Simulation summary

[SevenNet-0 (machine-learned potential)] Pb2HfTiO6 in R3m: minimum optical phonon frequency ω_min at the Γ point (imaginary modes negative) = -62.22 cm^-1
[GGA-PBEsol] cubic Laves phase TiCo2: V/N = 12 A^3/atom [measured: volume 12.55 Å³/atom (diffraction)]
[SCAN] TiMoC in R3m: formation enthalpy = -0.5 eV atom⁻¹
[PET-OMAD-S (machine-learned potential)] Na4TiP2O9 in Cmme, #67: minimum optical phonon frequency ω_min at the Γ point (imaginary modes negative) = -105.0 cm^-1
[GGA-PBEsol] Cu2ScAlO4 in P-3m1, #164: m_e* = 0.61 m0
[GGA-PBE] Hf3ZrTi2N6 in Pm, -1.5% biaxial strain in the (001) plane: density of states within about 0.4 eV of the Fermi energy = 0.361 states/eV per atom, strain energy = 7.505 meV atom⁻¹, mean in-plane stress σ_∥ (positive = tensile) = -7.218 GPa
[PET-OMat-S (machine-learned potential)] InS in I4/mcm, #140, +1.5% uniaxial strain along [110]: strain energy = 0.464 meV atom⁻¹, uniaxial stress (+ tensile, − compressive) = 0.371 GPa
[GGA-PBE] SrPbHf2O6 in P4/mmm: formation enthalpy = -3.0 eV atom⁻¹
[GGA-PBE] MnFe2Ni9 in Cmmm, #65: calculated band-gap energy = 0.0 eV
[CHGNet 0.3.0 (machine-learned potential)] MgV2O4 in I41/amd, #141, +1% biaxial strain in the (001) plane: V/N = 11 A^3/atom [measured: unstrained MgV2O4 (Fd-3m): volume 10.66 Å³/atom (diffraction)]
[GGA-PBEsol] Li3NbS4 in P-43m, #215: V/N = 27 A^3/atom
[PET-OMat-S (machine-learned potential)] BaTe3 in P-421m, -1.2% uniaxial strain along [100] (remark: without LO-TO splitting): highest phonon wavenumber at q = 0 (without LO–TO splitting) = 139 cm^-1
[MACE-MPA-0 (machine-learned potential)] Ba4Bi3 in I-43d, #220: V/N = 46 A^3/atom [measured: volume 41.94 Å³/atom (diffraction)]
[PBE+D3(BJ)] MgAl2SnO6 in P-3m1, #164, -2% biaxial strain in the (0001) plane: V/N = 11 A^3/atom
[GGA-PBEsol] TiMoS5 in Pmn21, #31: lattice parameter a = 4.656 Å, lattice constant b = 4.886 Å, length of lattice vector c = 14.11 Å, density = 3.147 g/cm^3, ⟨d_NN⟩ = 2.216 Å
[AM05] GeSi3 in P-4m2: V/N = 21 A^3/atom
[PBEsol+D3] anti-Ruddlesden–Popper Ba4As2O in I4/mmm, +2.4% biaxial strain in the (100) plane: directionally averaged hole effective mass (harmonic mean) = 0.275 m0, strain energy = 11.04 meV atom⁻¹, mean in-plane stress σ_∥ (positive = tensile) = 2.216 GPa
[MACE-MPA-0 (machine-learned potential)] HfSnSi2O8 in I-4m2, -1% uniaxial strain along [001]: V/N = 11 A^3/atom
[GGA-PBEsol] MnFePd2 in P4/mmm, on the lattice of MnFeNi2: net magnetic moment μ = 1.3 μB per atom
[r²SCAN] MgZnZr4O10 in Amm2, #38: θ_D from elastic constants = 488.9 K
[GGA-PBEsol] MgCdCo2O4 in R3m, #160: formation enthalpy = -1.2 eV atom⁻¹
[GGA-PBE] β-Ge3N4 in P63/m, started as P63: energy per atom referenced to the P63/m structure = 0.00 meV atom⁻¹
[revPBE+D3(BJ)] rocksalt CaO: V/N = 14 A^3/atom [measured: volume 13.92 Å³/atom (300 K, diffraction)]
[r²SCAN] BaO2 in Pnma, at 4.5 GPa (remark: doubtful): m_e* = 2.12 m0